{"formula": "molybdenum ditelluride (MoTe2)", "sg": "P-3m1", "case": "non-spin-polarized", "xc": "r2SCAN+D4", "density [g/cm³]": 7.35, "states at Fermi level [per eV per atom]": 0.436, "lab value": "MoTe2 (P63/mmc): density = 7.7 g/cm³"}
{"formula": "I1 Nb1 O2", "sg": "Pnma", "xc": "r²SCAN", "density [g/cm³]": 4.78, "cohesive energy [eV/atom]": 5.51}
{"formula": "Be3 N3 V1", "sg": "P-6m2", "xc": "r²SCAN", "formation energy [eV per atom]": -1.22}
{"formula": "I4 Mg1 Na2", "sg": "I-4", "xc": "diffusion Monte Carlo on cohesion (with LDA's fixed nodes)", "cohesive energy by diffusion Monte Carlo [eV per atom]": 2.65}
{"formula": "BaP4", "sg": "I-4m2", "xc": "HSE", "calculated least direct gap [eV]": 1.52}
{"formula": "TiNbVMoC4", "sg": "P3m1", "xc": "r²SCAN", "largest atomic moment [μB]": 0.31, "magnetisation [T]": 0.04, "size of the spin polarisation at Fermi level [%]": 20, "lead of parallel spins over the best other order [meV per magnetic atom]": 0.0}
{"formula": "Ac1 As2 Mn1", "sg": "P4/nmm", "xc": "r²SCAN", "calculated band gap [eV]": 0.00}
{"formula": "GdScBi", "sg": "I4/mmm", "xc": "r²SCAN", "bulk modulus [GPa]": 63}
{"formula": "Bi1 Nd1 O6 Ra2", "sg": "R-3m", "xc": "r²SCAN", "density [g/cm³]": 8.18, "energy above competing phases [meV/atom]": 126}
{"formula": "Cs4 I2 Pt1", "sg": "Pbam", "xc": "GGA-PBE", "volume [Å³ per atom]": 57.5}
{"formula": "Au2 Be2 Y1", "sg": "I4/mmm", "case": "non-spin-polarized", "xc": "GGA-PBE", "calculated band gap [eV]": 0.00}
{"formula": "Na1 Ni1 Sn1", "sg": "P21/c", "xc": "r²SCAN", "formation energy [eV per atom]": -0.01}
{"formula": "holmium oxyhydroxide (HoO(OH))", "sg": "Pmn21", "xc": "r2SCAN+rVV10", "formation energy [eV per atom]": -2.92}
{"formula": "Fe3 K2 Na1 Se4", "sg": "C2", "xc": "r²SCAN", "formation energy [eV per atom]": -0.78}
{"formula": "molybdenum(VI) oxide (MoO3)", "sg": "P1", "case": "non-spin-polarized", "xc": "r2SCAN+rVV10", "volume [Å³ per atom]": 13.7, "lab value": "MoO3 (Pnma): volume = 12.69 Å³/atom (diffraction)"}
{"formula": "I1 Ir1 Th1", "sg": "P-3m1", "xc": "r2SCAN+rVV10", "calculated least direct gap [eV]": 0.98}